Calculated properties

revM11 predicts that trigonal B2NP (P3m1, no. 156) (under 8 GPa pressure) has a calculated energy gap of 5.25 eV.
PBEsol gives orthorhombic Al2As2InN (Imm2, no. 44) an average volume per atom of 19.6 Å³ per atom.
LDA predicts that orthorhombic FrHNi (Cmcm, no. 63) has a density of states N(E) averaged over approximately EF ± 0.2 eV of 0.528 states/eV per atom.
MS1 predicts that hexagonal Al3CoLa3Si2 (P-62m, no. 189) has a density of states N(E) averaged over approximately EF ± 0.2 eV of 0.347 states/eV per atom.
PBEsol predicts that monoclinic Mg2SSe3Sn4Te2 (Cm, no. 8) has a GH of 24.93 GPa, an aggregate Young's modulus Y (VRH) of 64.36 GPa, a Poisson's ratio (Hill) of 0.291, an isotropic aggregate VP of 3.876 km/s, a transverse elastic wave velocity in the polycrystal of 2.104 km/s and a θD from the mean sound velocity of 236.7 K.
MACE-MPA-0+D3(BJ) (machine-learned potential) gives tetragonal BGaLi2S4 (I-4, no. 82) an elastic stiffness c44 of 43.80 GPa, a Poisson's ratio (Hill) of 0.311, an isotropic aggregate VP of 6.053 km/s, a transverse elastic wave velocity in the polycrystal of 3.170 km/s and a θD from the mean sound velocity of 411.5 K.
LDA gives tetragonal Al2SSi (I-42d, no. 122) a hole effective mass (harmonic mean over directions) of 0.580 mₑ, a GH of 34.73 GPa, an aggregate Young's modulus Y (VRH) of 89.74 GPa, an elastic stiffness c11 of 100.0 GPa and an elastic stiffness c12 of 60.64 GPa.
HSE06 predicts that tetragonal copper aluminum ditelluride (P-4m2, no. 115) (remark: doubtful: it includes the strain energy of another functional's geometry) has an E_form of -0.50 eV atom⁻¹.
PBEsol gives Cs2BaZn2Se3S (Cm) a lowest optical phonon frequency at Γ (imaginary shown as negative) of 38.67 cm^-1, a mean clamped-ion dielectric constant of 4.969 and an orientationally averaged refractive index in the long-wavelength limit of 2.229.
HSE06 gives orthorhombic O4TiV2 (Imma, no. 74) a net magnetic moment μ of 0.00 μB/atom.
r2SCAN gives tetragonal Au2MgS4 (I41/a, no. 88) an average volume per atom of 19.4 Å³ per atom.
PBEsol predicts that monoclinic Bi2BrClMg2S4 (Cm, no. 8) has a transverse elastic wave velocity in the polycrystal of 2.212 km/s and a θD from the mean sound velocity of 258.1 K.
r²SCAN+rVV10 predicts that rhombohedral manganese disulfide (R-3m, no. 166) (under biaxial strain of +3.6% in the (0001) plane) (remark: without LO-TO splitting) has a maximum zone-center phonon frequency (no LO-TO splitting) of 358 cm^-1. Measurements on unstrained MnS2 (pyrite, Pa-3) find a highest zone-centre phonon of 480 cm⁻¹ (powder, Raman scattering in diamond anvil cell).
r2SCAN gives Ge3SSe2 (C2/c) an average volume per atom of 21.4 Å³ per atom.
r2SCAN predicts that β-silicon nitride (+1.12% shear deformation between [0001] and [11-20]) has an E_strained − E_unstrained of 0.445 meV atom⁻¹ and a shear stress σs of 1.225 GPa.
r2SCAN gives orthorhombic AuSi (Pnma, no. 62) an E_form of 0.12 eV atom⁻¹.
PET-OMAD-S (machine-learned potential) predicts that La2Au3Si (Pmm2) (remark: doubtful: it relaxed to a cell whose proportions differ from the given one's by over 8%) has an E_form of -0.85 eV atom⁻¹.
HSE06 predicts that orthorhombic AgPdY2 (Amm2, no. 38) has an average volume per atom of 23.7 Å³ per atom.
r2SCAN gives triclinic Bi2CaMg3N6 (P1, no. 1) a calculated density of 5.555 g cm⁻³, a mean nearest-neighbour (NN) spacing of 2.103 Å, a lattice parameter along the a axis of 5.558 Å, a lattice constant b of 6.159 Å, a c-axis length of 6.174 Å and a ⟨d⟩ from the Bi site to its 4 NNs of 2.128 Å.
SevenNet-l3i5 (machine-learned potential) predicts that NbTi3Si4 (Pm) has a lowest optical phonon frequency at Γ (imaginary shown as negative) of 146.0 cm^-1.
vdW-DF3-opt1 gives hcp aluminum (P63/mmc, no. 194) a lowest optical phonon frequency at Γ (imaginary shown as negative) of 133.8 cm^-1.
HSE06 gives tetragonal BiO2Y2 (I4/mmm, no. 139) (under biaxial strain of -1.2% in the (100) plane) a density of states N(E) averaged over approximately EF ± 0.2 eV of 0.101 states/eV per atom, an E_strained − E_unstrained of 1.455 meV atom⁻¹ and a ⟨σ∥⟩ (tension positive) of -1.429 GPa.
LDA gives tetragonal Br2Cl4Rb2Ti (I4/mmm, no. 139) a mean clamped-ion dielectric constant of 3.698, an orientationally averaged refractive index in the long-wavelength limit of 1.923 and an optical anisotropy Δn (ne − no) of 0.092.
LDA predicts that tetragonal C2GeSi3 (I-4m2, no. 119) (under biaxial strain of +3% in the (100) plane, other dimensions fixed) has a density of states N(E) averaged over approximately EF ± 0.2 eV of 0.168 states/eV per atom.
LDA gives orthorhombic O3SrTa (Imma, no. 74) an E_form of -3.51 eV atom⁻¹.
PBEsol gives trigonal SSeSn3Te (P3m1, no. 156) (remark: without LO-TO splitting) a maximum zone-center phonon frequency (no LO-TO splitting) of 190 cm^-1.
MACE-MPA-0 (machine-learned potential) gives rhombohedral Cr2MgO6Sn (R3, no. 146) a lowest optical phonon frequency at Γ (imaginary shown as negative) of 186.5 cm^-1.
r2SCAN gives tetragonal Bi2LaNi (P4/nmm, no. 129) a lowest optical phonon frequency at Γ (imaginary shown as negative) of -41.65 cm^-1.
PBEsol predicts that triclinic Al2As4GaIn3P2 (P1, no. 1) has an E_form of -0.31 eV atom⁻¹.
MACE-MPA-0 (machine-learned potential) predicts that hexagonal AlMoNSi (P63mc, no. 186) (remark: without LO-TO splitting) has a maximum zone-center phonon frequency (no LO-TO splitting) of 524 cm^-1.
PBEsol gives Li2RaGeSe4 (I-42m) an average volume per atom of 25.9 Å³ per atom.
HSE06 predicts that orthorhombic CdRh2Sn3 (Fmmm, no. 69) (remark: without LO-TO splitting) has a maximum zone-center phonon frequency (no LO-TO splitting) of 225 cm^-1.